[vdW-DF2] A15 Nb3Ir, -2.4% biaxial strain in the (111) plane: calculated VBM–CBM gap = 0.00 eV; vs experiment: unstrained Nb3Ir (Pm-3n): band gap 0 eV (a metal, no gap)
[DFT (PBEsol)] LaIrPtSi2 in P4/nmm: cell volume per atom = 17.5 Å^3/atom
[DFT-LDA] Fe3Ni in Immm, #71, at 2 GPa: magnetization M = 2.03 μB/atom
[r2SCAN meta-GGA] InGa4N5 in Cm, at 1.5 GPa: cell volume per atom = 12.1 Å^3/atom
[r2SCAN meta-GGA] Ir2SnPb7 in Cm, #8, +0.5% biaxial strain in the (001) plane: near-Fermi-level density of states (DOS, window half-width ≈ 0.2 eV) = 0.407 states/eV per atom, strain energy E_s = 0.599 meV atom⁻¹, half-trace of the in-plane stress tensor (compression negative) = 0.664 GPa
[DFT (PBEsol)] cubic ferric fluoride in Pm-3m, #221, spins 90° spiral (remark: doubtful): near-Fermi-level density of states (DOS, window half-width ≈ 0.4 eV) = 0.305 states/eV per atom
[SevenNet-0 (machine-learned potential)] Ni6GaAl5 in Cmmm, #65: VRH shear modulus G = 32.42 GPa, polycrystalline Young's modulus (Hill) = 91.43 GPa, isotropic Poisson ratio (VRH) = 0.410, polycrystalline longitudinal elastic wave velocity v_l = 5.777 km s⁻¹, v_t (polycrystal) = 2.253 km s⁻¹, Debye temperature from elastic constants = 331.6 K
[HISS+SOC] Pb2Zn2SSe3 in R3m: calculated VBM–CBM gap = 0.94 eV
[r2SCAN meta-GGA] CsRhSe2 in R-3m, #166: calculated direct gap E_g,dir = 1.229 eV
[DFT (PBEsol)] CuClI in P-1, P-1 order with 54% unlike pairs: cell volume per atom = 25.6 Å^3/atom
[r2SCAN+D3(BJ)] C34H24Se2 in C2/c: E_f = 0.01 eV atom⁻¹
[r2SCAN meta-GGA] Pb4Ge3Sn in Cmm2, +3% biaxial strain in the (100) plane: longest Sn bond length in the first coordination shell = 2.948 angstrom, lattice strain Δd/d_0 of the (100) planes = -3.739 %